crystal; space group; system; expt.; theory; remark; result
YNbO4; Cmmm; -; YNbO4 (monoclinic fergusonite, C2/c): band gap = 4.55 eV (powder, UV-vis diffuse reflectance); GW (G0W0 from PBEsol); -; calculated band-gap energy 3.84 eV
VPd3Ni2SiGe2; Pm; biaxially strained by -2.4% in the (001) plane; -; DFT (PBEsol); -; "density of states within about 0.2 eV of the Fermi energy 0.651 states/eV per atom; spin polarisation near the Fermi level -12.24 %; maximum local spin moment 0.930 μ_B; E_strained − E_unstrained 8.687 meV atom⁻¹; ⟨σ∥⟩ (tension positive) -4.539 GPa"
perovskite BaZrS3; Pnma; biaxially strained by +2% in the (100) plane; -; r2SCAN meta-GGA; -; atomic volume 25.2 Å3/atom
Ba3Cr2O7; Cmce; -; -; r2SCAN meta-GGA; -; maximum local spin moment 1.990 μ_B
NaPb; P4/mmm; -; NaPb (I41/acd): volume = 31.04 Å³/atom (diffraction); MACE-MPA-0 (machine-learned potential); -; atomic volume 29.2 Å3/atom
ordered Sn0.5Ge0.5S2; P-3m1; at the lattice parameters of SnGeSe4; -; HSEsol; -; calculated lowest direct bandgap 1.125 eV
Ta3Al3C5; P63/mmc; +1% [1-100] uniaxial strain; -; DFT (PBEsol); -; "density of states within about 0.4 eV of the Fermi energy 0.262 states/eV per atom; E_strained − E_unstrained 1.039 meV atom⁻¹; uniaxial normal stress (compression negative) 3.632 GPa"
ordered Hg0.8Zn0.2Se0.2Te0.8; R3m; -; -; revPBE+D3(BJ); -; atomic volume 32.6 Å3/atom
Rb2WTlF6; Fm-3m; -; -; DFT (PBEsol); -; "volumetric mass density 5.575 g/cc; average nearest-neighbour interatomic distance 2.338 Å; length of lattice vector a 9.291 Å; average of the 6 shortest interatomic distances from the W site 2.022 Å"
Ba2SnTiO6; Fm-3m; -; -; SevenNet-l3i5+D3(BJ) (machine-learned potential); -; formation energy from the elements -2.76 eV per atom
CsO; Immm; -; -; DFT (PBEsol); -; "lowest zone-centre optic mode frequency (negative when imaginary) 69.69 cm^-1; average ε∞ 3.289; directionally averaged long-wavelength refractive index 1.814"
SiWO4; Cmmm; -; -; DFT (PBEsol); -; lowest zone-centre optic mode frequency (negative when imaginary) 111.7 cm^-1
Pd2Ni2GeSi3; Pm; -1.5% biaxial strain in the (001) plane, other dimensions held; -; MACE-MPA-0 (machine-learned potential); -; "E_strained − E_unstrained 6.724 meV atom⁻¹; ⟨σ∥⟩ (tension positive) -5.508 GPa"
ScCu3In2O6; C2/m; -; -; DFT (PBEsol); -; atomic volume 13.3 Å3/atom
Y2In3BN6; Cm; -; -; DFT (PBE); -; "length of lattice vector a 12.30 Å; cell parameter along the b axis 3.704 Å; c-axis length 7.904 Å; volumetric mass density 5.732 g/cc; average nearest-neighbour interatomic distance 1.999 Å; conventional unit-cell parameter β 96.80 deg"
Ge3Si3N8; R3; -2.4% biaxial strain in the (0001) plane; -; DFT (PBEsol); -; ε⊥ (normal to the (0001) plane) 1.307 %
Li12Mn4SO11; Amm2; -; -; DFT (PBEsol); not the ground state; calculated band-gap energy 0.00 eV
HfZrTi2O8; C2/m; -2.25% uniaxial strain along [001]; -; CHGNet 0.3.0 (machine-learned potential); -; atomic volume 11.8 Å3/atom
MgCdSSe; P3m1; -; -; DFT (PBE); -; formation energy from the elements -0.98 eV per atom
Ta3MoC4; Pm-3m; -; -; PET-OMat-S (machine-learned potential); without LO-TO splitting; highest phonon wavenumber at q = 0 (without LO–TO splitting) 595 cm^-1
AgNO2; Imm2; +2.4% uniaxial strain along [100], other dimensions held; -; r2SCAN+D3(BJ); -; "reciprocal of the direction-averaged inverse hole effective mass 1.676 m₀; E_strained − E_unstrained 0.700 meV atom⁻¹; uniaxial normal stress (compression negative) 0.682 GPa"
Na2Ni2CS; P4mm; -; -; DFT (PBEsol); -; calculated band-gap energy 0.00 eV
NaAgO; I4/mmm; started as I4/mmm; -; DFT (PBEsol); -; εs 6.7
In2SSe2; P3m1; -; -; B3PW91; -; calculated lowest direct bandgap 1.477 eV